Simulation summary

Calculations on BaSr3Co2Pd2N2 (Fmmm) ((010) biaxial strain, ε = +1%) with PBEsol yield an average volume per atom of 20.5 Å^3/atom.
With PBEsol+D3(BJ), we obtain for wurtzite BeO (P63mc) a theoretical band gap E_g of 7.69 eV. In the lab, BeO (P63mc) shows a band gap of 10.6 eV.
With MACE-MPA-0 (machine-learned potential), we obtain for KHfO3 (C2/m) a formation energy from the elements of -2.71 eV atom⁻¹.
Calculations on BaMg2AsBi (P3m1) with r2SCAN yield a m_h* (harmonic average over directions) of 0.227 m0.
Calculations on Li2MgI4 (Cmmm) (at the lattice parameters of Li2CdI4) with LDA yield a theoretical E_g^dir of 3.286 eV.
With rSCAN, we obtain for Mg3RhCu2 (P-3m1) an average volume per atom of 15.1 Å^3/atom.
With PET-MAD-S 1.6 (machine-learned potential), we obtain for ordered In0.8Ga0.2N (R-3m) a formation energy from the elements of 0.03 eV atom⁻¹.
Calculations on tetragonal zircon BiVO4 (I41/amd) with HSE06 yield a theoretical band gap E_g of 3.86 eV.
Calculations on zinc-blende AlAs (F-43m) (+2% biaxial strain in the (111) plane) with r2SCAN yield an average volume per atom of 23.6 Å^3/atom. Measurements on unstrained AlAs (F-43m) find a volume of 22.67 Å³/atom (diffraction).
With AM05, we obtain for Mg5Hg3S8 (P3m1) a m_h* (harmonic average over directions) of 0.384 m0.
With PBEsol, we obtain for CaSrSb2As2 (Pm) (at the lattice parameters of BaSrSb2As2) (remark: doubtful) a DOS within ~0.2 eV of E_F of 0.273 states/eV per atom.
Calculations on Co3TlAl2 (P4/mmm) with PET-OMat-S (machine-learned potential) yield an average volume per atom of 13.2 Å^3/atom.
Calculations on delta1-MoN with OFR2 yield an average volume per atom of 10.0 Å^3/atom. Measurements on MoN (P63mc) find a volume of 10.01 Å³/atom (diffraction).
With PET-OMat-S+D3(BJ) (machine-learned potential), we obtain for Sc2SbAsO6 (R3m) a lowest optical-branch frequency at the BZ center (negative for an imaginary mode) of -33.90 cm^-1.
Calculations on Sr2Mg2PdPtSi4 (C222) (+2.25% equibiaxial strain in (100), other strain components zero) with PET-OMat-S (machine-learned potential) yield a strain energy E_s of 11.02 meV/atom and an average in-plane stress (σ_xx + σ_yy)/2 (tensile > 0) of 3.799 GPa.
Calculations on TiSnPtS6 (P3m1) (at the lattice parameters of HfSnPtS6) with LC-ωPBE yield a theoretical E_g^dir of 5.536 eV.